SevenNet-0 (machine-learned potential) gives ZrW2MoN4 (space group P2/m) (+0.8% uniaxial deformation along [100]) an energy relative to the unstrained cell of 0.705 meV/atom and a uniaxial stress, positive in tension of 2.679 GPa.
GGA-PBE gives Cu2SnMoS6 (space group R3) a volume of 19.6 Å³ per atom.
GGA-PBEsol gives HfSiO4 (space group Cmmm) a bulk modulus of 259 GPa.
GGA-PBE gives rubidium tetrachloropalladate(II) (Rb2PdCl4) (space group P4/mmm) a computed band gap of 1.56 eV.
GGA-PBE gives Au2BiSbS4 (space group Cc) (+1.5% uniaxial deformation along [001]) a mean distance to the nearest neighbour of 2.395 Å and a shortest distance from Bi to its first shell of neighbours of 2.541 Å.
r²SCAN predicts that cubic lanthanum(III) oxide (space group Ia-3) (+0.8% (111) biaxial strain) has a static dielectric constant of 17.7. In the lab, La2O3 (Ia-3) shows a static permittivity of 17 (film, electrical measurement).
GGA-PBEsol gives CoNi2Sn6 (space group I4/mmm) a density of states within about 0.2 eV of the Fermi level of 0.429 states/eV per atom.
GGA-PBEsol gives zinc tin trioxide (ZnSnO3) (space group R32) (remark: doubtful) a mean electronic relative permittivity of 4.868 and a long-wavelength refractive index (mean over directions) of 2.206.
GGA-PBE gives SrCuF3 (space group P2/m) (remark: doubtful) a hole mass (harmonic mean over directions) of 3.912 m_e.
r²SCAN predicts that SrAl2ZrO6 (space group R32) has a computed smallest direct gap of 4.061 eV.
PBE+D3(BJ) predicts that ScAgBr4 (space group P2/m) (-2.4% uniaxial strain along [001]) has a lattice constant a of 6.236 Å, a lattice constant b of 3.916 Å, a lattice constant c of 6.838 Å, a density of 4.700 g/cm³, a mean distance to the nearest neighbour of 2.679 Å and a shortest distance from Sc to its first shell of neighbours of 2.625 Å.
GGA-PBEsol gives AuAgPb2 (space group Fm-3m) a volume of 22.8 Å³ per atom.